Task: estimate the DFT (PBEsol) result for Ir<sub>2</sub>B (space group Fm-3m, No. 225).
Answer: mean density of states in a window of roughly ±0.2 eV centred on E<sub>F</sub> 0.960 states/eV per atom, ⟨v<sub>F</sub>⟩ 6.444 10⁵ m/s, direction-averaged ω<sub>p</sub> 10.53 eV and ⟨ρλ⟩ (orientational average) 3.501 10⁻¹⁶ Ω m²

Q: What does DFT (PBEsol) give for rock-salt LaS (space group Fm-3m, No. 225) (under biaxial strain of +2% in the (001) plane)?
A: The mean density of states in a window of roughly ±0.2 eV centred on E<sub>F</sub> is 0.587 states/eV per atom, the ⟨v<sub>F</sub>⟩ is 6.751 10⁵ m/s, the direction-averaged ω<sub>p</sub> is 5.674 eV, the ħω_p,ab is 5.586 eV, the ħω_p,c is 5.847 eV and the ⟨ρλ⟩ (orientational average) is 11.35 10⁻¹⁶ Ω m².

Q: What does DFT (PBEsol) give for Pt<sub>5</sub>AlP (space group P4/mmm, No. 123) (at the lattice parameters of Pt<sub>5</sub>InP)?
A: The mean density of states in a window of roughly ±0.2 eV centred on E<sub>F</sub> is 0.168 states/eV per atom.

Task: estimate the DFT (PBEsol) result for rock-salt HfC (space group Fm-3m, No. 225).
Answer: mean density of states in a window of roughly ±0.2 eV centred on E<sub>F</sub> 0.145 states/eV per atom, direction-averaged ω<sub>p</sub> 3.542 eV and ⟨ρλ⟩ (orientational average) 27.30 10⁻¹⁶ Ω m²

Q: What does DFT-LDA give for PtAl<sub>2</sub> (space group Fm-3m, No. 225) (at the lattice parameters of PtSn<sub>2</sub>)?
A: The mean density of states in a window of roughly ±0.2 eV centred on E<sub>F</sub> is 0.459 states/eV per atom and the ⟨v<sub>F</sub>⟩ is 9.171 10⁵ m/s.

Q: What does r²SCAN+rVV10 give for HfZrN2 (space group P4/nmm)?
A: The mean density of states in a window of roughly ±0.2 eV centred on E<sub>F</sub> is 0.296 states/eV per atom.

Task: estimate the optB88-vdW result for C54-TiSi<sub>2</sub> (pressurized to 2 GPa).
Answer: mean density of states in a window of roughly ±0.2 eV centred on E<sub>F</sub> 0.372 states/eV per atom

Experimentally, unstrained Ta (Im-3m) has a plasma energy of 6.2 eV and a plasma energy of 7.2 eV (295 K, Drude fit).
Q: What does DFT (PBE) give for Ta (space group Im-3m, No. 229) (under biaxial strain of +1.5% in the (001) plane)?
A: The mean density of states in a window of roughly ±0.2 eV centred on E<sub>F</sub> is 1.376 states/eV per atom, the ⟨v<sub>F</sub>⟩ is 5.733 10⁵ m/s, the direction-averaged ω<sub>p</sub> is 8.590 eV, the ħω_p,ab is 8.459 eV, the ħω_p,c is 8.845 eV and the ⟨ρλ⟩ (orientational average) is 4.345 10⁻¹⁶ Ω m².

Task: estimate the DFT (PBEsol) result for PdAl (space group P2<sub>1</sub>3, No. 198).
Answer: mean density of states in a window of roughly ±0.2 eV centred on E<sub>F</sub> 0.240 states/eV per atom

Q: What does DFT (r2SCAN) give for D022-TiGa<sub>3</sub>?
A: The mean density of states in a window of roughly ±0.2 eV centred on E<sub>F</sub> is 0.332 states/eV per atom and the ⟨v<sub>F</sub>⟩ is 6.027 10⁵ m/s.

Task: estimate the AM05 result for B2 YCu.
Answer: mean density of states in a window of roughly ±0.2 eV centred on E<sub>F</sub> 0.576 states/eV per atom, ⟨v<sub>F</sub>⟩ 5.895 10⁵ m/s, direction-averaged ω<sub>p</sub> 5.294 eV and ⟨ρλ⟩ (orientational average) 10.96 10⁻¹⁶ Ω m²

Q: What does DFT (r2SCAN) give for Ti<sub>2</sub>Cd (space group I4/mmm, No. 139) (under biaxial strain of +0.8% in the (001) plane)?
A: The mean density of states in a window of roughly ±0.2 eV centred on E<sub>F</sub> is 0.551 states/eV per atom, the ⟨v<sub>F</sub>⟩ is 2.883 10⁵ m/s, the direction-averaged ω<sub>p</sub> is 3.089 eV, the ħω_p,c is 2.922 eV, the ⟨ρλ⟩ (orientational average) is 20.59 10⁻¹⁶ Ω m² and the product of resistivity and electron mean free path in the ab plane is 17.55 10⁻¹⁶ Ω m².

Q: What does DFT (PBEsol) give for TiH<sub>2</sub> (space group P4<sub>2</sub>/mnm, No. 136) (remark: doubtful: it relaxed to a cell whose proportions differ from the given one's by over 8%)?
A: The mean density of states in a window of roughly ±0.2 eV centred on E<sub>F</sub> is 0.310 states/eV per atom, the direction-averaged ω<sub>p</sub> is 2.489 eV, the ħω_p,ab is 2.624 eV, the ħω_p,c is 2.196 eV, the ⟨ρλ⟩ (orientational average) is 24.37 10⁻¹⁶ Ω m² and the product of resistivity and electron mean free path in the ab plane is 22.66 10⁻¹⁶ Ω m².

Task: estimate the DFT (PBEsol) result for RhAl<sub>3</sub> (space group Pm-3m, No. 221).
Answer: mean density of states in a window of roughly ±0.2 eV centred on E<sub>F</sub> 0.314 states/eV per atom, Hill shear modulus 52.44 GPa, Young's modulus (Voigt–Reuss–Hill average) 140.6 GPa, C<sub>11</sub> 216.6 GPa, C<sub>12</sub> 112.7 GPa and C<sub>44</sub> 52.76 GPa

In experiments on NiSi2 (Fm-3m) at ambient pressure, the plasma energy is 4.6 eV.
Task: estimate the DFT (r2SCAN) result for fluorite-type NiSi<sub>2</sub> (pressurized to 2 GPa).
Answer: mean density of states in a window of roughly ±0.2 eV centred on E<sub>F</sub> 0.268 states/eV per atom, ⟨v<sub>F</sub>⟩ 6.598 10⁵ m/s, direction-averaged ω<sub>p</sub> 5.293 eV and ⟨ρλ⟩ (orientational average) 13.90 10⁻¹⁶ Ω m²

Q: What does DFT (r2SCAN) give for AsAlNSb (space group R3m, No. 160) (at the lattice parameters of InAlNSb)?
A: The mean density of states in a window of roughly ±0.2 eV centred on E<sub>F</sub> is 0.423 states/eV per atom, the direction-averaged ω<sub>p</sub> is 4.412 eV, the ħω_p,ab is 4.231 eV, the ħω_p,c is 4.754 eV, the ⟨ρλ⟩ (orientational average) is 16.18 10⁻¹⁶ Ω m² and the product of resistivity and electron mean free path in the ab plane is 17.42 10⁻¹⁶ Ω m².